Calculated properties

Calculations on MgNi (space group P4/mmm) with r2SCAN yield a volume per atom of 14 Å³ per atom.

Measurements on B6O (R-3m) at ambient pressure find a volume of 7.34 Å³/atom (diffraction). Calculations on B6O (space group R-3m) (at 4 GPa) with PET-MAD-S 1.6 (machine-learned potential) yield a volume per atom of 7 Å³ per atom.

Calculations on triclinic Rb2SeSO5 (space group P1) with LDA yield a volume per atom of 19 Å³ per atom.

Calculations on cubic MnFr2I6 (space group Fm-3m) with PBEsol yield a volume per atom of 40 Å³ per atom.

As measured, unstrained Ni4Mo (I4/m) has a volume of 11.66 Å³/atom (diffraction). With HISS, we obtain for tetragonal Ni4Mo (space group I4/m) (+3% biaxial strain in the (001) plane) a volume per atom of 11 Å³ per atom.

Calculations on tetragonal InCuPt2 (space group P4/mmm) with HSE06 yield a volume per atom of 15 Å³ per atom.

Calculations on Ga2AlAs3 (space group C222) with GFN1-xTB (tight binding) yield a volume per atom of 23 Å³ per atom.

With PBEsol, we obtain for trigonal PbCaSeO6 (space group P312) a volume per atom of 13 Å³ per atom.